Simulation summary

Ag₈Sn (#139) | SevenNet-l3i5 (machine-learned potential) | V/N 18.7 Å³/atom
AlB3PAs3 (Pm) | r²SCAN | V/N 15.4 Å³/atom
HoFe3C2 (P6/mmm) | PBEsol | V/N 9.9 Å³/atom
TiSiGe (#43) | PET-OMat-S (machine-learned potential) | V/N 15.2 Å³/atom
Mo₃Ir₂Ni (#38) | PBEsol | V/N 14.1 Å³/atom
Fr₅Br₂I₃ (#12) | HSE06 | V/N 58.7 Å³/atom
Pb₂Sn₈SeSTe₈ (#65) | rev-vdW-DF2 | V/N 32.9 Å³/atom
Cd₅STe₃Se (#6) | PET-OMat-S (machine-learned potential) | V/N 32.9 Å³/atom
NdIrInAlGa₃ (#69) | SevenNet-l3i5 (machine-learned potential) (remark: not the ground state) | V/N 20.0 Å³/atom
tetragonal germanium monophosphide (#107) | r2SCAN+D3(BJ) | V/N 17.5 Å³/atom [experimental value: GeP (C2/m): volume = 20.75 Å³/atom (90 K, diffraction)]
ZrHf₂S (#63) | PET-OMat-S (machine-learned potential) | V/N 19.2 Å³/atom
Ag2SiS3 (P21/c) | HSE06 | V/N 22.0 Å³/atom
TaMo3C2N2 (P-6m2) | r2SCAN+SOC | V/N 10.4 Å³/atom
Bi₄TeSe₅ (#8) | SevenNet-0+D3(BJ) (machine-learned potential) | V/N 29.3 Å³/atom
Ti₃Se₄ (#12) | PET-MAD-S 1.6 (machine-learned potential) | V/N 19.7 Å³/atom
TaNbSi (#69) | r²SCAN | V/N 16.2 Å³/atom